First-principles data

## TiSi4C5 in I-4, +3.6% biaxial strain in the (001) plane, other dimensions held
HSE results
calculated band-gap energy: 2.79 eV

## Zr3NbGa2C2 in P3m1
GGA-PBEsol results
electronic DOS in a window of about ±0.2 eV centered on the Fermi energy: 0.360 states/eV per atom
Voigt–Reuss–Hill shear modulus: 95.76 GPa
Young's modulus (Voigt–Reuss–Hill average): 236.2 GPa
elastic stiffness c11: 275.0 GPa
elastic stiffness c12: 77.43 GPa
elastic stiffness c13: 96.14 GPa

## Hf4Al in I4/m
r²SCAN results
c-axis resistivity–mean free path product: 13.66 10⁻¹⁶ Ω m²

## Hg5Se2Te3 in R3m
Stillinger-Weber (force field) results
Voigt–Reuss–Hill shear modulus: 15.73 GPa
Young's modulus (Voigt–Reuss–Hill average): 42.32 GPa
elastic stiffness c11: 68.71 GPa
elastic stiffness c12: 35.46 GPa
elastic stiffness c13: 32.75 GPa
elastic stiffness c33: 71.09 GPa

## Cs2MgCdBr6 in Fm-3m
GGA-PBEsol results
average volume per atom: 31.7 Å^3/atom

## Cs2AcLaS4 in P2/m
rev-vdW-DF2 results
calculated band-gap energy: 2.44 eV

## KRbCrH5 in Pmmm
GGA-PBEsol results
remark: not the ground state
bulk modulus K: 21 GPa

## V2TiSiC4 in P3m1, +2.25% uniaxial strain along [0001]
WC results
calculated band-gap energy: 0.00 eV

## TiAg3 in P63/mmc
AM05 results
electronic DOS in a window of about ±0.4 eV centered on the Fermi energy: 1.020 states/eV per atom
spin polarisation of the electronic states near the Fermi level: 16.02 %
largest local magnetic moment (spin contribution): 0.564 Bohr magnetons

## PtS in P42/m, -1.5% biaxial strain in the (001) plane
GGA-PBEsol results
remark: without LO-TO splitting
highest-frequency Γ mode without LO–TO splitting: 450 cm-1

## Zr4Si2CN in P-3m1, -0.75% biaxial strain in the (0001) plane
MACE-MPA-0 (machine-learned potential) results
average volume per atom: 15.8 Å^3/atom

## MgZn2Se3 in P63mc
PET-MAD-S 1.6 (machine-learned potential) results
frequency of the lowest Γ-point optical mode (negative values denote imaginary frequencies): 27.58 cm-1
average lattice thermal conductivity at 300 K: 13.19 W/mK
lattice thermal conductivity perpendicular to the c axis at 300 K: 14.28 W/mK
lattice thermal conductivity in the c direction at 300 K: 11.00 W/mK
isotopically pure lattice thermal conductivity κ_pure at 300 K, averaged over x, y and z: 14.03 W/mK
experiment: MgZn2Se3 (alloy, P63mc): thermal conductivity = 2.287 W/(m K) (295 K, photopyroelectric calorimetry)

## delafossite silver indium oxide, -2% uniaxial strain along [11-20]
GGA-PBEsol results
remark: without LO-TO splitting
highest-frequency Γ mode without LO–TO splitting: 604 cm-1
experiment: unstrained AgInO2 (3-layer polytype, R-3m): highest zone-centre phonon = 614 cm⁻¹ (powder, Raman)

## ScTiAl4 in F-43m, on the lattice of ScHfAl4
PET-OMat-S (machine-learned potential) results
frequency of the lowest Γ-point optical mode (negative values denote imaginary frequencies): 138.4 cm-1

## ZnIn6SiN8 in P-42m
GGA-PBEsol results
remark: without LO-TO splitting
highest-frequency Γ mode without LO–TO splitting: 730 cm-1

## TiGe in Cmcm, on the lattice of ZrGe
r²SCAN results
remark: without LO-TO splitting
highest-frequency Γ mode without LO–TO splitting: 243 cm-1

## NbRu3 in P63/mmc
SevenNet-l3i5 (machine-learned potential) results
remark: without LO-TO splitting
highest-frequency Γ mode without LO–TO splitting: 213 cm-1

## MgPtTe in F-43m
r²SCAN results
electronic DOS in a window of about ±0.2 eV centered on the Fermi energy: 0.147 states/eV per atom
Drude plasma energy ħω_p averaged over directions: 2.501 eV
directionally averaged resistivity–mean free path product: 48.63 10⁻¹⁶ Ω m²

## InAl2NSb2 in Cm
r²SCAN results
ΔHf: -0.29 eV per atom

## NaLiCoSnO4 in P2/m
MACE-MPA-0 (machine-learned potential) results
Voigt–Reuss–Hill shear modulus: 41.06 GPa
Young's modulus (Voigt–Reuss–Hill average): 107.0 GPa
maximum zone-centre vibrational frequency of the computational cell: 532.6 cm-1
Poisson's ratio (Voigt–Reuss–Hill average): 0.302
polycrystalline longitudinal elastic wave velocity vl: 5.380 km/s
polycrystalline transverse sound velocity: 2.863 km/s

## CuAu-ordered InGaP2 in P-4m2, +1% uniaxial strain along [001], other dimensions held
GFN1-xTB (tight binding) results
energy difference ΔE with respect to the unstrained lattice: 0.774 meV atom⁻¹
σ_uniaxial (tensile > 0): 1.030 GPa

## KNa2TlBrCl3 in Pm
HSE results
mass per unit volume: 3.430 g/cm³
average nearest-neighbour interatomic distance: 2.964 angstrom
a-axis lattice constant: 7.436 angstrom
lattice constant b: 4.297 angstrom
c-axis length: 7.615 angstrom
interaxial angle β in the conventional cell: 108.9 deg

## MnIn in P6/mmm
HISS results
total magnetic moment per atom: 2.12 μB/atom

## Ca3Zn5S7Se in P3m1
DD-r²SCANH results
calculated lowest direct bandgap: 3.191 eV

## K2CuIrH6 in P-3m1, +1% biaxial strain in the (0001) plane
vdW-DF-cx results
frequency of the lowest Γ-point optical mode (negative values denote imaginary frequencies): -35.34 cm-1

## LiBa2NbO6 in Fm-3m
r²SCAN+rVV10 results
remark: doubtful: a missing or small moment may come from starting with too little spin, or none
ΔHf: -2.63 eV per atom

## MgZrIrIn in F-43m
TM results
electron band mass: 1.06 m₀

## W in Im-3m, -0.5% uniaxial strain along [111]
r²SCAN results
room-temperature resistivity: 5.0 micro-ohm cm
experiment: unstrained W (Im-3m): resistivity = 5.28 μΩ cm (polycrystal, 293 K, handbook value)

## LaPdSi in I41md, +2.25% uniaxial strain along [110]
PET-OMat-S (machine-learned potential) results
remark: without LO-TO splitting
highest-frequency Γ mode without LO–TO splitting: 292 cm-1

## Ba3SrAg4Se6 in Cm
r²SCAN results
hole effective mass (harmonic mean over directions): 0.505 m₀
mixing enthalpy with respect to C2/m Ba2Ag2Se3 and C2/m Sr2Ag2Se3: -7.657 meV atom⁻¹

## Si3Ge7 in R3m, +1% biaxial strain in the (0001) plane
AM05 results
energy difference ΔE with respect to the unstrained lattice: 2.421 meV atom⁻¹
mean in-plane stress (negative in compression): 1.731 GPa

## Ba2TeI2 in R-3m
DFT-LDA results
electron band mass: 0.67 m₀